When carborundum in Imm2 is calculated with HSE, the calculated energy gap is 1.10 eV. Experimentally, SiC (phase not stated) has a band gap of 3.26 eV.
When K2NaBi in F-43m is calculated with LDA, the formation energy from the elements is -0.49 eV per atom.
We ran GGA-PBEsol on In4Ga3Sb7 in R3m and found that its C44 is 20.95 GPa, its Poisson's ratio νH in the Hill approximation is 0.285, its empirically estimated Vickers hardness is 3.448 GPa, its polycrystalline longitudinal sound velocity is 3.672 km/s, its transverse acoustic velocity vT in polycrystalline form is 2.014 km/s and its Debye temperature ΘD from the average sound velocity is 210.5 K.
We ran vdW-DF-cx on SrPb2O2Cl2 in C2/m and found that its K0 is 27 GPa.
When Au2Si in Cmc2_1 is calculated with r²SCAN, the formation energy from the elements is 0.05 eV per atom.
When Sr5Al in R32 is calculated with LDA (remark: doubtful: the average over energy may be far from the value at the Fermi level itself, and can even change the other way), the density of electronic states g(E) within roughly 0.2 eV on either side of the Fermi level is 1.321 states/eV per atom.
We ran r²SCAN on Ba2Ag in I4/mcm (with the lattice vectors of Ca2Ag) and found that its ρ0 × λ (∥ c) is 16.84 10⁻¹⁶ Ω m².
We ran GGA-PBEsol on TiWPtCu in Pmmm and found that its K0 is 229 GPa.
When ordered In1.5Al0.5S3 in Cm is calculated with HSE06+D3, the calculated smallest direct gap is 2.004 eV.
We ran MACE-MPA-0 (machine-learned potential) on AuBiOSe in Cmme and found that its formation energy from the elements is -0.67 eV per atom.
When HgGa4P4Te in R3m (-3.6% biaxial strain in the (0001) plane) is calculated with LDA, the volume per atom is 20.9 Å³/atom.
When TiPt4Al in Cmmm is calculated with HSE, the calculated energy gap is 0.00 eV.
When ordered CdS0.2Se0.6Te0.2 in R3m is calculated with PBE0+SOC, the calculated energy gap is 1.12 eV.
We ran HSE on ordered PbGeS1.5Se0.5 in R-3m and found that its calculated smallest direct gap is 0.461 eV.
When ordered Ba0.5Sr0.5PtGe3 in Amm2 is calculated with OFR2, the volume per atom is 20.7 Å³/atom.
When PdPtTe2O6 in P-1 is calculated with mTASK, the calculated energy gap is 1.27 eV.
We ran HSE on PbSi5C4Ge2 in P3m1 and found that its volume per atom is 14.6 Å³/atom.
When ordered Hg0.5Zn0.5S0.5Se0.5 in R3m is calculated with GGA-PBEsol (remark: without LO-TO splitting), the maximum zone-center phonon frequency (no LO-TO splitting) is 292 1/cm.
When Ti3Si in I4/mmm is calculated with GGA-PBEsol, the calculated energy gap is 0.00 eV.
We ran GGA-PBEsol on Sr2ThS4 in Cmmm and found that its lowest zone-center optical phonon frequency (negative if imaginary) is 47.12 1/cm, its mean clamped-ion dielectric constant is 4.598 and its mean long-wavelength refractive index is 2.144.
We ran HISS on monoclinic copper germanium sulphide in Cc (+1.6% [001] uniaxial strain, lateral dimensions fixed) and found that its calculated energy gap is 1.92 eV. When unstrained Cu2GeS3 (Cc) is measured, the band gap is 1.59 eV (exciton photoluminescence).
When ordered NaBr0.75I0.25 in I-42m is calculated with PET-OMat-S (machine-learned potential), the C44 is 3.55 GPa, the max. Γ phonon freq. (computed cell) is 175.3 1/cm, the Poisson's ratio νH in the Hill approximation is 0.409, the polycrystalline longitudinal sound velocity is 2.568 km/s, the transverse acoustic velocity vT in polycrystalline form is 1.006 km/s and the Debye temperature ΘD from the average sound velocity is 100.4 K.
We ran G0W0+BSE on Sr2YSbO6 in C2/m and found that its lowest direct exciton binding energy is 0.785 eV and its refractive index at 589 nm including excitonic effects is 1.910.
We ran GGA-PBEsol on ZrRuPdGa in F-43m and found that its volume per atom is 15.6 Å³/atom.